Computed values

Task: estimate the DFT-r2SCAN result for In2GaAs3 in P3m1.
Answer: volume per atom 26.5 Å3/atom

Q: What does PET-OMat-S (machine-learned potential) give for MnPt3Ni2 in P2/m?
A: The heat of formation is -0.21 eV/atom.

Task: estimate the DFT (LDA) result for B2 AuMg in Pm-3m.
Answer: volume per atom 16.8 Å3/atom
In experiments on it, the volume is 17.31 Å³/atom (diffraction).

Q: What does DFT-PBE give for MgNb2O6 in P-421m (uniaxially strained by +2.25% along [110], zero transverse strain)?
A: The average nearest-neighbor distance is 1.944 Å, the minimum first-shell coordination distance d_min of O is 1.837 Å and the longest center-to-vertex distance in the O coordination polyhedron is 2.260 Å.

Task: estimate the r2SCAN+D3(BJ) result for SnZnO2 in P4mm (1 GPa).
Answer: volume per atom 15.0 Å3/atom

Task: estimate the DFT-PBEsol result for ordered Ta0.75Nb0.25C in C2/m (ε_[010] = +1.6%, uniaxial).
Answer: volume per atom 11.1 Å3/atom

Q: What does DFT-PBE give for La2Pd3IrGa4 in P4mm?
A: The density is 8.932 g/cm3, the average nearest-neighbor distance is 2.688 Å, the unit cell dimension a is 4.387 Å, the unit cell dimension c is 10.32 Å and the mean first-shell distance at the Ga site is 2.558 Å.

Q: What does PET-OMAD-S (machine-learned potential) give for Hf2Rh in I4/mcm?
A: The frequency of the lowest Γ-point optical mode (negative values denote imaginary frequencies) is 66.92 cm^-1.